We ran DFT-HSE06 on rhombohedral strontium nitride hydride [R3m, #160] and found that its calculated band gap is 2.78 eV.
In the lab, unstrained SrV2O6 (Pnma) shows a volume of 12.49 Å³/atom (diffraction). When monoclinic strontium metavanadate [C2/m, #12] (+0.8% equibiaxial strain in (010)) is calculated with DFT-PBEsol, the volume per atom is 13.0 Å³ per atom.
We ran optB88-vdW on trigonal sodium indium tungstate [P-3m1, #164] (remark: doubtful: it includes the strain energy of another functional's geometry) and found that its ΔE_f is -2.21 eV per atom.
When orthorhombic CoGe₂Ir [Pmn2₁, #31] (+1% uniaxial strain parallel to [010]) is calculated with DFT-HSE06 (remark: doubtful: it relaxed to a cell whose proportions differ from the given one's by over 8%), the calculated band gap is 0.00 eV.
When trigonal MgScZr [P3m1, #156] is calculated with optPBE-vdW, the volume per atom is 23.6 Å³ per atom.
When tetragonal At₃Ga₂ [I4₁/amd, #141] (-0.75% equibiaxial strain in (110)) is calculated with PET-MAD-S 1.6 (machine-learned potential) (remark: without LO-TO splitting), the highest Γ-point phonon frequency is 124 cm⁻¹.
We ran optB88-vdW on hexagonal CuP₂Sc₆ [P-62m, #189] and found that its net magnetization is 0.00 Bohr magnetons per atom.
We ran PET-OMAD-S+D3(BJ) (machine-learned potential) on BaRuCdH6 [Cm] and found that its bulk modulus K is 59 GPa.